Computed values

1. LaAu₂Si₂ (lanthanum gold silicide) in No. 139, ε_biax = -1% in the (001) plane: PET-MAD-S 1.6 (machine-learned potential) volume per atom 19.3 Å^3/atom [measured: unstrained LaAu2Si2 (I4/mmm): volume 19.15 Å³/atom (diffraction)]
2. rutile tungsten dioxide in No. 136, ε_biax = +3% in the (001) plane: DFT (PBE) calculated bandgap 0.00 eV
3. copper (Cu), ε_biax = +1% in the (001) plane: DFT (PBE) volume per atom 12.2 Å^3/atom [measured: unstrained Cu (Fm-3m): volume 11.81 Å³/atom (diffraction)]
4. HfTa₂Nb₂C₅ (hafnium tantalum niobium carbide) in No. 166, ε_biax = -3% in the (0001) plane: PET-MAD-S 1.6 (machine-learned potential) volume per atom 11.0 Å^3/atom
5. ordered Sn₀.₂₅Ge₀.₇₅ in No. 164, ε_biax = +4.5% in the (0001) plane: DFT (PBEsol) strain energy 40.55 meV atom⁻¹, mean in-plane stress σ_∥ (positive = tensile) 5.162 GPa
6. Hf₂PdH₂ (hafnium palladium hydride) in No. 139, ε_biax = +3% in the (001) plane: SevenNet-l3i5 (machine-learned potential) volume per atom 12.8 Å^3/atom
7. InSbSeTe₂ in No. 44: r2SCAN meta-GGA (remark: doubtful: it includes the strain energy of another functional's geometry) formation energy from the elements -0.13 eV atom⁻¹
8. CeLaOs₄ intermetallic in No. 216: r2SCAN+rVV10 (remark: doubtful: it includes the strain energy of another functional's geometry) formation energy from the elements -0.15 eV atom⁻¹